Simulation summary

Within PBEsol, monoclinic ordered Cs0.5Na1.5S [C2/m] (with the lattice vectors of CsAg3S2) is found to have a computed band gap Eg of 2.03 eV. Within PBEsol, In2Ga3AlP6 [Cm] is found to have a mean atomic volume of 19.9 Å^3/atom. orthorhombic ordered TiSi0.5Ge1.5 [C222] was studied in revTPSS (remark: doubtful: it includes the strain energy of another functional's geometry), where its formation energy from the elements equals -0.61 eV atom⁻¹. trigonal MgZn2O3 [P3m1] ((0001)-plane biaxial strain: +3%, cell clamped out of plane) was studied in PBE, where its electron effective mass equals 0.20 m0. cubic strontium titanate [Pm-3m] (with the lattice vectors of SrMnO3) was studied in PBEsol, where its mean NN distance equals 2.052 angstrom and its average Ti-site bond length (6 nearest neighbors) equals 1.895 angstrom. monoclinic ordered Sc0.5In0.25Ga0.25N [P21/m] (-2.4% (001) biaxial strain) was studied in PBEsol, where its longest In bond length in the first coordination shell equals 2.296 angstrom and its lattice strain perpendicular to the (001) planes equals 1.229 %. In the lab, GaAs (F-43m) at ambient pressure shows a volume of 22.59 Å³/atom (diffraction). Within PET-OMAD-S (machine-learned potential), SC16 gallium arsenide (at a pressure of 6 GPa) is found to have a mean atomic volume of 19.2 Å^3/atom. Within PBEsol, HfSiC2 [R3m] (+1.5% uniaxial strain along [1-100]) is found to have a computed band gap Eg of 1.11 eV.